MgFeF4 (magnesium iron fluoride) (space group Cmmm) by PBE+U → net moment 0.67 μB/atom
MnNiCl2I2 (space group Cm), atomically thin sheet, 1 layer thick by LDA → net moment 1.14 μB/atom
LaMnSi2 (lanthanum manganese silicide) (space group Cmcm) by r2SCAN+rVV10 → net moment 0.51 μB/atom; vs measured: saturation moment per atom 0.45 μB (powder, 4.2 K, magnetisation extrapolated to infinite field)
CrSb2 (space group Pnnm), (010) surface, 13.8 Å film by PBEsol (remark: not the ground state) → net moment 0.94 μB/atom